DFT results

Cs2TiF6 in P-3m1, on the lattice of Tl2TiF6 by PET-MAD-S 1.6 (machine-learned potential) -> elastic stiffness coefficient c$_{44}$ 29.91 GPa, polycrystalline Poisson's ratio ν (Hill average) 0.308, v$_L$ (polycrystal) 4.312 km s⁻¹, polycrystalline transverse sound velocity 2.270 km s⁻¹, θ$_D$^el 299.5 K
WMoO$_6$ in P4/mmm by LDA -> E$_{form}$ -2.35 eV atom⁻¹
bct tin in I4/mmm by PET-OMAD-S (machine-learned potential) -> volume per atom 26.2 Å³/atom; vs expt.: volume 29.51 Å³/atom (diffraction)
HfWNbC$_3$ in P3m1 by PET-OMat-S (machine-learned potential) -> volume per atom 11.4 Å³/atom